Q: What does DFT-r2SCAN give for TbNiZn in Cmcm (remark: 4f moments left out)?
A: The net moment is 0.0 μB/atom.

Q: What does the study of a defect (r2SCAN, against HSE06's band edges) give for P on S's site in K2Be3S4 in Ibam?
A: The defect's formation energy in mid-gap, under the growth that favours it is 1.03 eV.

Task: estimate the r2SCAN+rVV10 result for rhombohedral Ba₂SbBr in R3̄m, no. 166.
Answer: energy of formation -1.8 eV/atom

Q: What does r2SCAN+rVV10 give for rhombohedral SbTe₃ in R3̄m, no. 166?
A: The net moment is 0.0 μB/atom.

Task: estimate the DFT-r2SCAN result for TmIn3 in Pm-3m.
Answer: density 8.90 g/cm³, energy above competing phases -79 meV/atom and states at Fermi level 0.46 per eV per atom

Task: estimate the DFT-r2SCAN result for cubic Si₁₁N₁₂ in I4̄3m, no. 217.
Answer: bulk modulus 199 GPa

Q: What does r2SCAN+rVV10 give for trigonal Li₂ZrF₆?
A: The net moment is 0.0 μB/atom.

Q: What does r2SCAN+rVV10 give for elpasolite Cs2NaScBr6 in Fm-3m?
A: The density is 4.08 g/cm³, the energy above competing phases is -12 meV/atom and the cohesive energy is 3.61 eV/atom.

Q: What does DD-RSH-CAM with spin-orbit coupling give for tetragonal CsCaSb in P4/nmm, no. 129?
A: The calculated band gap is 2.7 eV.

Q: What does DFT-r2SCAN give for ScTiN2 in I41/amd?
A: The density is 4.86 g/cm³, the energy above competing phases is 26 meV/atom, the cohesive energy is 6.61 eV/atom and the states at Fermi level is 0.33 per eV per atom.

Task: estimate the DFT-r2SCAN result for orthorhombic La₂Pt₂InSnGe₂ in Amm2, no. 38.
Answer: net moment 0.0 μB/atom

Q: What does DFT-r2SCAN give for monoclinic Ta₃Nb₂As₄ in Cm, no. 8?
A: The calculated band gap is 0.0 eV.

Task: estimate the PBEsol result for Si: silicon with 1 N and 2 O added, and 2 Si removed, in charge state −1, structure d1174a.
Answer: energy from the start 0.30 eV

Q: What does DFT-PBE give for hexagonal LaTc₃B₂ in P6/mmm, no. 191?
A: The volume is 14 Å³/atom.

Q: What does r2SCAN+rVV10 give for rhombohedral Eu₂PBr in R3̄m, no. 166?
A: The largest atomic moment is 6.80 μB, the magnetisation is 1.44 T, the size of the spin polarisation at Fermi level is 96 % and the lead of parallel spins over the best other order is 5 meV per magnetic atom.

Task: estimate the r2SCAN+D4 result for 2M-WS2 in C2/m.
Answer: volume 18 Å³/atom
Experimentally, WS2 (R3m) has a volume of 17.74 Å³/atom (diffraction).